DFT results

| Formula | Space group | Theory | Remark | Result | expt. |
|---|---|---|---|---|---|
| C2HgN2 | I-42d, tetragonal | PET-OMat-S+D3(BJ) (machine-learned potential) | doubtful: it relaxed to a cell whose proportions differ from the given one's by over 8% | volume 21.3 Å³/atom | volume 20.64 Å³/atom (diffraction) |
| Ru7Ag | Fmm2, orthorhombic | PET-OMat-S (machine-learned potential) | without LO-TO splitting | highest Γ-point phonon frequency 255 cm^-1 | - |